Calculated properties

With RPBE+D3, we obtain for InAlSe$_{3}$ [Cc] an average volume per atom of 27.4 Å^3/atom.
With DFT-r2SCAN, we obtain for W$_{3}$Ge$_{2}$Si$_{4}$ [C2/m] an average volume per atom of 14.0 Å^3/atom.
Calculations on LaFe$_{2}$Ir$_{2}$As$_{12}$ [C2/m] with DFT-PBE yield an average volume per atom of 18.1 Å^3/atom.
With MACE-MPA-0 (machine-learned potential), we obtain for LaLuO$_{3}$ [P2$_{1}$/m] an average volume per atom of 14.6 Å^3/atom.
Calculations on β-Co with DFT-PBEsol yield an average volume per atom of 10.5 Å^3/atom. Experiment gives it a volume of 11.13 Å³/atom (diffraction).
With MACE-MPA-0 (machine-learned potential), we obtain for PaSO [F$\bar{4}$3m] an average volume per atom of 18.4 Å^3/atom.
Calculations on Ta2WCN2 [Amm2] with MACE-MPA-0 (machine-learned potential) yield an average volume per atom of 10.7 Å^3/atom.
With rev-vdW-DF2, we obtain for α-PbO [P4/nmm] an average volume per atom of 20.5 Å^3/atom. Experiment gives PbO (P4/nmm) a volume of 19.67 Å³/atom (182 K, diffraction).
With DFT-PBEsol, we obtain for NbCo6Ge6 [P6/mmm] an average volume per atom of 12.5 Å^3/atom.
With DFT-PBEsol, we obtain for Sc$_{2}$TiSiO$_{7}$ [Cm] an average volume per atom of 12.2 Å^3/atom.
Calculations on alpha-cristobalite SiO$_{2}$ [P4$_{1}$2$_{1}$2] with r2SCAN+rVV10 yield an average volume per atom of 13.5 Å^3/atom. In experiments on it, the volume is 14.27 Å³/atom (diffraction).
Calculations on InGaPSb [P3m1] with PET-OMAD-S (machine-learned potential) yield an average volume per atom of 26.8 Å^3/atom.
With DFT-PBEsol, we obtain for PbCdS$_{2}$ [R$\bar{3}$m] an average volume per atom of 22.5 Å^3/atom.
With MACE-MPA-0 (machine-learned potential), we obtain for α-cristobalite-like CO2 [P41212] an average volume per atom of 8.0 Å^3/atom. As measured, CO2 (Pa-3) has a volume of 14.82 Å³/atom (150 K, diffraction).
With PET-OMat-S (machine-learned potential), we obtain for SnMgSe2 [R-3m] an average volume per atom of 24.6 Å^3/atom.
Calculations on La$_{2}$Zn$_{6}$Ge$_{3}$ [P$\bar{6}$2m] with PET-OMat-S (machine-learned potential) yield an average volume per atom of 19.7 Å^3/atom. Experimentally, La2Zn6Ge3 (P-62m) has a volume of 19.41 Å³/atom (diffraction).